PBE gives Ga2Al2Ni7 (space group P-6m2, #187) (-2% (0001) biaxial strain) a density of states within about 0.4 eV of the Fermi energy of 0.594 states/eV per atom, a strain energy per atom of 12.05 meV atom⁻¹ and a direction-averaged in-plane stress σ_ip (positive for tension) of -7.914 GPa.

PBEsol gives HfZrN2 (space group P4/mmm, #123) a volume of 11.6 Å3/atom.

PET-MAD-S 1.6 (machine-learned potential) predicts that In4P2AsSb (space group R3m, #160) (-0.8% (0001) biaxial strain) has a strain energy per atom of 1.287 meV atom⁻¹ and a direction-averaged in-plane stress σ_ip (positive for tension) of -0.905 GPa.

LDA gives Sn3VS8 (space group P2/m, #10) a total magnetic moment per atom of 0.06 μB per atom.

r2SCAN gives Ga5NP3As (space group Imm2, #44) a m_e* of 0.12 m₀.

PBEsol predicts that a sheet of ScTeCl (-2% uniaxial strain along the shortest lattice vector) has an EA of 4.96 eV.

PBE+D3(BJ) predicts that PtVS4 (space group P2/m, #10) (in the TaPtS4 lattice) has a density of states within about 0.2 eV of the Fermi energy of 0.428 states/eV per atom, a spin polarization near the Fermi level of 82.47 % and a largest atomic spin magnetic moment of 1.025 μ_B.

LDA gives LiFeC2O6 (space group R32) (remark: doubtful: it includes the strain energy of another functional's geometry) an E_f of -1.64 eV atom⁻¹.

PBE predicts that silica (space group Imma, #74) has a m_e* of 0.61 m₀. As measured, SiO2 (amorphous) has an electron mass of 0.5 m_e (film, tunnelling effective mass, thermally grown thin oxide, Fowler-Nordheim tunnelling).

SevenNet-0 (machine-learned potential) predicts that iridium oxide (space group P4_2/mnm, #136) has a volume of 11.0 Å3/atom. Experimentally, it has a volume of 10.68 Å³/atom (diffraction).

PBE gives palladium(II) selenide (space group P4_2/m, #84) a density of states within about 0.4 eV of the Fermi energy of 0.229 states/eV per atom.

AM05 predicts that MoW3O12 (space group P4, #75) (remark: doubtful) has a hole effective mass m_h* harmonically averaged over directions of 1.732 m₀.

PET-MAD-S 1.6 (machine-learned potential) predicts that ZnMgSi2N4 (space group Pc, #7) (external pressure of 5 GPa) has a volume of 10.2 Å3/atom.

GFN1-xTB (tight binding) predicts that NaCl-type gallium arsenide has a Hill-averaged shear modulus G_H of 21.48 GPa, a Hill Young's modulus E_H of 58.30 GPa and a relative energy vs. the sphalerite-type polymorph of 213.9 meV atom⁻¹. In experiments on GaAs (F-43m), the shear modulus is 46.6 GPa and the Young's modulus is 117 GPa.

PBEsol+D3(BJ) predicts that hcp cadmium (space group P6_3/mmc, #194) (remark: without LO-TO splitting) has a highest-frequency Γ mode without LO–TO splitting of 122 cm-1.

PET-OMat-S (machine-learned potential) predicts that Al4NP2As (space group R3m, #160) has an E_f of -0.53 eV atom⁻¹.

PBEsol gives Sn3Si3N8 (space group Pm) (+2.4% biaxial strain in the (010) plane) (remark: doubtful) a hole effective mass m_h* harmonically averaged over directions of 1.792 m₀.

rev-vdW-DF2 predicts that cubic zirconium nitride has a volume of 12.1 Å3/atom. As measured, it has a volume of 11.99 Å³/atom (diffraction).

r2SCAN predicts that ThCr2Si2-type Ba122 (+1.2% (001) biaxial strain) has a density of states within about 0.2 eV of the Fermi energy of 0.579 states/eV per atom.

r2SCAN predicts that In6As2PSb3 (space group P31m) has a volume of 31.3 Å3/atom.

PBEsol predicts that CdMg3F8 (space group Pmmm, #47) has a cell parameter a of 3.150 angstrom, a b-axis length of 6.784 angstrom, a lattice constant c of 6.810 angstrom, a D_calc of 3.849 g cm⁻³ and a mean nearest-neighbor separation of 2.011 angstrom.

PBEsol gives AlGaCu2O4 (space group P-3m1, #164) a cell parameter a of 2.907 angstrom, a lattice constant c of 11.36 angstrom, a D_calc of 5.745 g cm⁻³ and a mean nearest-neighbor separation of 1.873 angstrom.

PW91 predicts that NbBiLi2O6 (space group R-3, #148) (+1% (0001) biaxial strain) has a m_e* of 0.73 m₀.

TPSS gives W4Ti (space group C2/m, #12) a density of states within about 0.2 eV of the Fermi energy of 0.615 states/eV per atom.

PBE gives lithium sodium sulfate (space group P6_3, #173) a softest optical mode frequency at q = 0 (negative if unstable) of -88.08 cm-1, a ⟨ε_∞⟩ of 2.187, a static refractive index n(0) averaged over directions of 1.479 and an optical anisotropy Δn (n_e − n_o) of 0.001. Measurements on NaLiSO4 (P31c) find a refractive index of 1.495 (powder, at 589 nm, along c, grain immersion in white light).

rev-vdW-DF2 predicts that TiWSe2Te2 (space group P3m1, #156) has a density of states within about 0.2 eV of the Fermi energy of 0.388 states/eV per atom.

HSEsol gives a sheet of gallium telluride an E_vac − E_VBM of 5.81 eV.

PBEsol predicts that Ga2InAs3 (space group Imm2, #44) has a largest As–ligand distance in the first coordination shell of 2.632 angstrom.

LDA gives TaVO4 (space group Cmmm, #65) (external pressure of 15 GPa) a density of states within about 0.2 eV of the Fermi energy of 0.580 states/eV per atom, a spin polarization near the Fermi level of 85.50 % and a largest atomic spin magnetic moment of 1.507 μ_B.

RPBE predicts that B2 PtHf has an elastic stiffness c44 of 45.94 GPa, a VRH Poisson's ratio of 0.410, a polycrystalline longitudinal elastic wave velocity v_l of 3.592 km/s, an isotropic aggregate V_S of 1.401 km/s and a θ_D^el of 177.6 K.

PBEsol gives CdHg3Zn2O6 (space group P3m1) an E_f of -0.73 eV atom⁻¹.

PBE gives a sheet of Sn2TiS6 an E_vac − E_VBM of 6.46 eV.